## Hf2Zr3TiN6 in C2/m, Ta substituting for Hf, 1 in 6
hybrid DFT (HSE06) results
remark: doubtful
energy of substitution: 1.50 eV

## MnTa2S6 in No. 12
r²SCAN+D3(BJ) results
mean density of states in a window of roughly ±0.2 eV centred on E_F: 0.264 states/eV per atom
spin polarization near the Fermi level: -59.74 %
highest spin magnetic moment among all atomic sites: 1.933 Bohr magnetons

## In4Sb3Se in No. 121, germanium replacing antimony (site 2 of 2), 1 in 12
DFT (r2SCAN) results
energy of substitution: -0.25 eV

## tantalum nitride in No. 189, (10-10)-oriented surface, 7.5 Å film
DFT-PBEsol results
mean density of states in a window of roughly ±0.2 eV centred on E_F: 0.374 states/eV per atom

## Zr3TiAs4 in No. 156, (11-20)-oriented surface, 3.7 Å film
MACE-MPA-0 (machine-learned potential) results
surface energy γ: 1.03 J/m^2

## Sc4AgCu2Zn in No. 166, neutral zinc-on-silver antisite, 32-atom cell, from the pure elements
hybrid DFT (HSE06) results
remark: doubtful: it includes the strain energy of another functional's geometry
defect formation enthalpy ΔH_f: -0.27 eV

## Mg9Si5 in No. 176, iridium replacing silicon (site 1 of 3), 1 in 10
DFT-PBEsol results
mean density of states in a window of roughly ±0.4 eV centred on E_F: 0.282 states/eV per atom

## BaGa in No. 166
hybrid DFT (HSE06) results
remark: doubtful
calculated largest energy gap near the Fermi level: 0.331 eV
calculated HOMO-LUMO energy gap ΔE_HL: 0.331 eV

## Sr2AgAu5Ga8 in No. 107
DFT-PBEsol results
atomic volume: 20.3 Å3/atom

## V4O9Br in No. 1, far pair
DFT-PBEsol results
total spin moment per cell: 2 Bohr magnetons
highest spin magnetic moment among all atomic sites: 0.358 Bohr magnetons

## TaSi3C4 in Amm2, neutral Si vacancy (site 1 of 2), 32-atom cell
DFT (r2SCAN) results
mean outward relaxation of the nearest neighbours around the defect: 0.226 Å
max. displacement of host atoms: 0.304 Å

## Hf5MnRh4 in No. 123
DFT (LDA) results
remark: doubtful
mean density of states in a window of roughly ±0.2 eV centred on E_F: 0.742 states/eV per atom

## Hf3RhCo2Al3 in No. 189, (10-10)-oriented surface, 17.8 Å film
DFT (LDA) results
calculated E_g: 0.00 eV

## YIn7P8 in P4/mmm, far pair
DFT (r2SCAN) results
mean density of states in a window of roughly ±0.4 eV centred on E_F: 0.435 states/eV per atom

## YNi4Sb2 in No. 136, neutral missing antimony atom, 28-atom cell, from the pure elements
PET-OMAD-S (machine-learned potential) results
defect formation enthalpy ΔH_f: 2.11 eV

## BaIrP in No. 64
BEEF-vdW results
mean density of states in a window of roughly ±0.4 eV centred on E_F: 0.489 states/eV per atom

## Sn2Ge5 in P-1, P substituting for Ge (site 2 of 5), 1 in 20
hybrid DFT (HSE06) results
mean density of states in a window of roughly ±0.4 eV centred on E_F: 0.122 states/eV per atom

## Ag2InSnTe4 in No. 121, titanium replacing tin, 1 in 4
mBEEF results
remark: doubtful: it includes the strain energy of another functional's geometry
energy of substitution: -1.16 eV

## HfTiRh6 in P4/mmm
DFT-PBEsol results
mean density of states in a window of roughly ±0.4 eV centred on E_F: 0.902 states/eV per atom

## Pd2PtCu2 in No. 6
PET-OMat-S (machine-learned potential) results
Voigt–Reuss–Hill shear modulus: 58.52 GPa
Hill-averaged Young's modulus: 157.5 GPa
highest zone-center phonon frequency of the computed cell: 245.1 1/cm
energy relative to the composition-weighted average of Pt3Cu2 and Pd3Cu2 in their R-3m forms: -8.846 meV atom⁻¹
VRH Poisson's ratio: 0.346
v_L (polycrystal): 4.443 km/s

## SrMgPdAg in No. 160, (11-20)-oriented surface, 9.2 Å film
HISS+SOC results
remark: doubtful: it includes the strain energy of another functional's geometry
surface energy γ: 0.77 J/m^2

## KAuTe2 in No. 127, (100)-oriented surface, 4.0 Å film
HSE06+BSE results
E_b (lowest direct exciton): 1.114 eV
E_opt (first bright exciton): 1.167 eV

## MoRu5Al4 in No. 123, indium replacing aluminum (8-fold site), 1 in 16
DFT-PBEsol results
mean density of states in a window of roughly ±0.4 eV centred on E_F: 0.710 states/eV per atom

## AlB2P2As in No. 5, antimony replacing phosphorus (next to 2 Al and 2 B), 1 in 12
DFT (LDA) results
remark: doubtful: it includes the strain energy of another functional's geometry
energy of substitution: 1.48 eV

## W7MoN8 in No. 3
DFT-PBEsol results
mean density of states in a window of roughly ±0.4 eV centred on E_F: 0.504 states/eV per atom

## HfZr6N7 in No. 12, neutral missing nitrogen atom (site 3 of 4), 28-atom cell, from the pure elements
hybrid DFT (HSE06) results
remark: doubtful: it includes the strain energy of another functional's geometry
defect formation enthalpy ΔH_f: 3.23 eV

## Y3Rh8Ga in No. 8, neutral missing yttrium atom (next to 3 Ga, 12 Rh and 1 Y), 36-atom cell
DFT-PBEsol results
mean density of states in a window of roughly ±0.4 eV centred on E_F: 0.871 states/eV per atom

## CaZrIr4Si4 in P4/mmm
DFT (r2SCAN) results
mean density of states in a window of roughly ±0.4 eV centred on E_F: 0.279 states/eV per atom

## Chevrel-phase NaMo6Se8
DFT (r2SCAN) results
unit cell dimension a: 9.709 Å
cell parameter along the c axis: 11.81 Å
expt.: a = 9.572, c = 11.716 Å (300 K, diffraction)

## Pt3Zn2 in No. 166, (10-11)-oriented surface, 9.7 Å film
SevenNet-l3i5 (machine-learned potential) results
surface energy γ: 1.47 J/m^2

## Mg2Pd3Sn2 in No. 160, (11-20)-oriented surface, 9.0 Å film
optPBE-vdW results
mean density of states in a window of roughly ±0.2 eV centred on E_F: 0.432 states/eV per atom

## TiPt2Al, (110) film, about 8 Å thick, with In for the outermost Al
DFT-PBEsol results
net magnetization: 0.04 μB/atom